{"compound": "MgCd₂Hg₃Te₆", "space_group": "P3m1", "method": "SevenNet-l3i5 (machine-learned potential)", "volume [Å³ per atom]": 36.5}
{"compound": "Ba₄Hf₃ZrS₁₂", "space_group": "P-1", "system": "uniaxial [001] strain of -1%", "method": "GGA-PBEsol", "volume [Å³ per atom]": 23.8}
{"compound": "InGaPAs", "space_group": "R3m", "system": "+0.5% isotropic strain within the (0001) plane", "method": "PET-OMat-S (machine-learned potential)", "volume [Å³ per atom]": 25.3}
{"compound": "FeNiO₂", "space_group": "C2/m", "system": "uniaxial [010] strain of -0.75%", "method": "CHGNet 0.3.0 (machine-learned potential)", "remark": "doubtful: it relaxed to a cell whose proportions differ from the given one's by over 8%", "volume [Å³ per atom]": 9.9}
{"compound": "WMoS₂Se₂", "space_group": "P3m1", "method": "GFN1-xTB (tight binding)", "volume [Å³ per atom]": 18.3}
{"compound": "HfZr₂TaO₈", "space_group": "P-4m2", "method": "PET-OMAD-S (machine-learned potential)", "volume [Å³ per atom]": 10.8}
{"compound": "Cu₆SnMoS₈", "space_group": "Pm", "system": "+0.5% isotropic strain within the (001) plane", "method": "GGA-PBEsol", "volume [Å³ per atom]": 18.5}
{"compound": "In2GaAsSb2", "space_group": "Pmn21", "system": "-1.2% uniaxial strain along [100]", "method": "GGA-PBEsol", "volume [Å³ per atom]": 30.2}
{"compound": "Rb₂FBr", "space_group": "P4/mbm", "system": "uniaxial [100] strain of +1%", "method": "MACE-MPA-0 (machine-learned potential)", "volume [Å³ per atom]": 32.8}
{"compound": "cubic perovskite CsCaCl₃", "space_group": "Pm-3m", "system": "-1.5% isotropic strain within the (110) plane", "method": "GGA-PBE", "volume [Å³ per atom]": 32.0}
{"compound": "Cd2ZnS3", "space_group": "I-4m2", "system": "+1.5% biaxial strain in the (001) plane", "method": "GGA-PBE", "volume [Å³ per atom]": 24.1}
{"compound": "In5AlN6", "space_group": "R3", "method": "MACE-MPA-0 (machine-learned potential)", "volume [Å³ per atom]": 15.1}
{"compound": "Cu3In", "space_group": "Pm-3m", "method": "r²SCAN", "volume [Å³ per atom]": 13.9}
{"compound": "HfZrO₄", "space_group": "I4₁/a", "method": "SevenNet-l3i5+D3(BJ) (machine-learned potential)", "volume [Å³ per atom]": 11.3}
{"compound": "In₂PAs", "space_group": "P-4m2", "method": "GFN1-xTB (tight binding)", "volume [Å³ per atom]": 27.2}
{"compound": "CdZnTe2", "space_group": "R-3m", "method": "GGA-PBEsol", "volume [Å³ per atom]": 25.4}
{"compound": "Sr2HfZrO6", "space_group": "P4/mbm", "system": "-1.2% biaxial strain in the (001) plane", "method": "GGA-PBE", "volume [Å³ per atom]": 13.8}
{"compound": "Li₆NBr₃", "space_group": "Fm-3m", "system": "pressurized to 16 GPa", "experimental value": "Li6NBr3 (Fm-3m) at ambient pressure: volume 17.59 Å³/atom (diffraction)", "method": "GGA-PBE", "volume [Å³ per atom]": 13.3}
{"compound": "Ti2SnO6", "space_group": "C2", "system": "-1% biaxial strain in the (001) plane", "method": "GGA-PBEsol", "volume [Å³ per atom]": 18.2}
{"compound": "Fe₂Co₅Ni", "space_group": "P4/mmm", "system": "uniaxial [001] strain of +2%", "method": "EAM (force field)", "volume [Å³ per atom]": 11.2}
{"compound": "tetragonal WSi₂", "system": "-3.6% isotropic strain within the (001) plane", "experimental value": "unstrained WSi2 (I4/mmm): volume 13.48 Å³/atom (diffraction)", "method": "LAK", "volume [Å³ per atom]": 12.7}
{"compound": "LiScBr4", "space_group": "Cmmm", "method": "LDA", "volume [Å³ per atom]": 25.2}
{"compound": "Ag₆SnSb", "space_group": "Pmm2", "method": "GGA-PBE", "volume [Å³ per atom]": 19.6}
{"compound": "Si₇C₆Ge", "space_group": "R3m", "method": "LDA", "volume [Å³ per atom]": 11.7}